Computed values

GGA-PBEsol gives cubic YbPdCu<sub>4</sub> (F-43m) (remark: doubtful: two programs disagree under PBEsol) an average DOS within approximately ±0.2 eV of the Fermi level of 1.208 states/eV per atom.
In the lab, unstrained BeO (P63mc) shows a volume of 6.90 Å³/atom (diffraction). SG4 predicts that wurtzite BeO (+2% [1-100] uniaxial strain) has a cell volume per atom of 6.9 Å³ per atom.
GGA-PBEsol predicts that NbWTe4 (P2/m, monoclinic) has an average DOS within approximately ±0.2 eV of the Fermi level of 0.589 states/eV per atom.
HSE03+SOC gives Ti4C (I41/amd) a cell volume per atom of 14.2 Å³ per atom.
DFT-LDA predicts that orthorhombic In<sub>4</sub>AuAs<sub>5</sub> (Imm2) has an average DOS within approximately ±0.4 eV of the Fermi level of 0.404 states/eV per atom.
SevenNet-l3i5 (machine-learned potential) gives Sr4PBiO (I4mm) a formation energy from the elements of -1.51 eV per atom.
When BaSiF6 (R-3m) is measured, the volume is 13.08 Å³/atom (diffraction). r2SCAN+D3(BJ) gives cubic BaSiF<sub>6</sub> (Fm-3m) a cell volume per atom of 19.5 Å³ per atom.
HSE12 predicts that MgCdHgZnTe4 (Pm) has a cell volume per atom of 33.1 Å³ per atom.
rVV10 gives trigonal Ta<sub>2</sub>Re<sub>2</sub>S<sub>7</sub>Se (P3m1) a compression modulus of 47 GPa.
DFT-LDA predicts that Na2SnGeBr6 (R3) (remark: doubtful) has an average electron effective mass of 0.55 m_e.
PET-MAD-S 1.6 (machine-learned potential) gives trigonal Na<sub>3</sub>F<sub>2</sub>Cl (P-3m1) a formation energy from the elements of -2.62 eV per atom.
HSE gives IrAg3 (Pm-3m) (remark: doubtful) an average DOS within approximately ±0.2 eV of the Fermi level of 0.637 states/eV per atom and an average v<sub>F</sub> of 5.080 10⁵ m/s.